Computed values

1. CuGeSr in P-6m2, #187: r²SCAN average volume per atom 23 Å3/atom
2. SbSnTe in P-3m1, #164: r2SCAN+rVV10 average volume per atom 32 Å3/atom
3. NbO2F (niobium dioxyfluoride) in Cmmm, #65: r²SCAN average volume per atom 16 Å3/atom
4. Cu3LiS2 in Pn-3m, #224: r²SCAN average volume per atom 14 Å3/atom
5. ThS2 in P-62m: r²SCAN average volume per atom 22 Å3/atom [expt.: ThS2 (Pnma): volume 22.29 Å³/atom (diffraction)]
6. Te4V3 in C2/m, #12: GGA-PBEsol average volume per atom 21 Å3/atom [expt.: volume 22.29 Å³/atom (diffraction)]
7. Ba2N4Nb5O5 in P4/mmm, #123: r²SCAN average volume per atom 14 Å3/atom
8. Mg4Te3S in Pmm2: r2SCAN+rVV10 average volume per atom 30 Å3/atom
9. Pd2B in P-3m1: r²SCAN average volume per atom 13 Å3/atom [expt.: Pd2B (Pnnm): volume 12.47 Å³/atom (diffraction)]
10. monoclinic zinc tungstate: HSE average volume per atom 11 Å3/atom [expt.: volume 11.03 Å³/atom (diffraction)]
11. Cl4FRb2Rh in P4/mmm, #123: r2SCAN+rVV10 average volume per atom 27 Å3/atom
12. Bi2Li4O5 in Cmcm, #63: r²SCAN average volume per atom 13 Å3/atom